When alpha-MoSi₂ (uniaxial strain ε = +2.4% along [001]) is calculated with PET-MAD-S 1.6 (machine-learned potential), the wavenumber of the lowest-lying optical phonon at the Brillouin zone centre (negative if imaginary) is 256.1 1/cm. We ran GW (G0W0 from LDA) on HfO2 in P42/nmc and found that its theoretical bandgap energy is 6.6 eV. In the lab, HfO2 (phase not stated) shows a band gap of 5.8 eV. When B2 CsH (applied [110]–[001] shear of +2.25%) is calculated with PBE, the harmonic average of the effective mass of holes over crystal directions is 0.483 mₑ, the total energy per atom referenced to zero strain is 0.165 meV atom⁻¹ and the tangential stress is 0.084 GPa. When cubic O₃SrW in Pm-3m, no. 221 is calculated with PET-OMAD-S (machine-learned potential), the bulk modulus B_0 is 206 GPa. When rhombohedral Cl₄PbSn in R-3m, no. 166 ((11-20) plane strained biaxially by -3.6%, remaining dimensions unchanged) is calculated with LDA, the theoretical bandgap energy is 2.7 eV. When hexagonal FeI₂P₂Ta in P-6m2, no. 187 (+1.6% isotropic strain within the (0001) plane) is calculated with PBE+D3(BJ), the theoretical bandgap energy is 0.0 eV. We ran PBE+D3(BJ) on hexagonal MoS₂Se₂V in P-6m2, no. 187 (+2.4% isotropic strain within the (0001) plane) and found that its volume is 19 Å3/atom. We ran r²SCAN+rVV10 on cubic ordered Sn₀.₁₂₅Si₀.₃₇₅Ge₀.₅ in P-43m, no. 215 (-1.5% isotropic strain within the (111) plane) and found that its theoretical min. direct gap is 0.354 eV. When ScInN2 in Pmm2 (-0.75% biaxial strain in the (001) plane) is calculated with PBEsol, the a is 3.213 Å, the cell parameter along the b axis is 4.551 Å, the c is 9.669 Å, the mass per unit volume is 6.615 g/cm^3, the nearest-neighbor distance averaged over all atoms is 2.243 Å and the shortest N–X distance (X in the first shell) is 2.195 Å. When hexagonal AlC₄SiTi₆ in P-6m2, no. 187 (+1% isotropic strain within the (0001) plane) is calculated with PBEsol (remark: doubtful: the average over energy may be far from the value at the Fermi level itself, and can even change the other way), the electronic density of states near the Fermi level (within about 0.4 eV) is 0.311 states/eV per atom. We ran PBE on rhombohedral ordered LiTa₀.₅Nb₀.₅O₃ in R-3, no. 148 (uniaxial strain ε = +1.5% along [0001]) and found that its a is 5.186 Å, its c is 14.06 Å, its mass per unit volume is 5.836 g/cm^3, its nearest-neighbor distance averaged over all atoms is 2.001 Å, its shortest Ta–X distance (X in the first shell) is 2.004 Å and its maximum first-shell bond length around tantalum is 2.004 Å. We ran PET-OMat-S (machine-learned potential) on Be12Pt in I4/mmm and found that its shear modulus (VRH average) is 55.38 GPa, its isotropic Young's modulus in the Voigt–Reuss–Hill (VRH) scheme is 145.7 GPa, its stiffness matrix element C11 is 298.5 GPa, its stiffness matrix element C12 is 65.58 GPa, its stiffness matrix element C13 is 43.37 GPa and its stiffness matrix element C33 is 284.0 GPa. We ran MEAM (force field) on rock-salt NTi (6 GPa) and found that its volume is 9 Å3/atom. As measured, NTi (Fm-3m) at ambient pressure has a volume of 9.51 Å³/atom (diffraction). When InGa3N3As in P3m1 is calculated with PET-OMAD-S (machine-learned potential) (remark: without LO-TO splitting), the highest phonon wavenumber at q = 0 (without LO–TO splitting) is 645 1/cm. When hexagonal InGaO3 in P63/mmc is calculated with PET-OMat-S (machine-learned potential), the volume is 12 Å3/atom. Measurements on it find a volume of 11.42 Å³/atom (diffraction). When WMoS2Se2 in P3m1 is calculated with PBE+D3(BJ), the volume is 18 Å3/atom.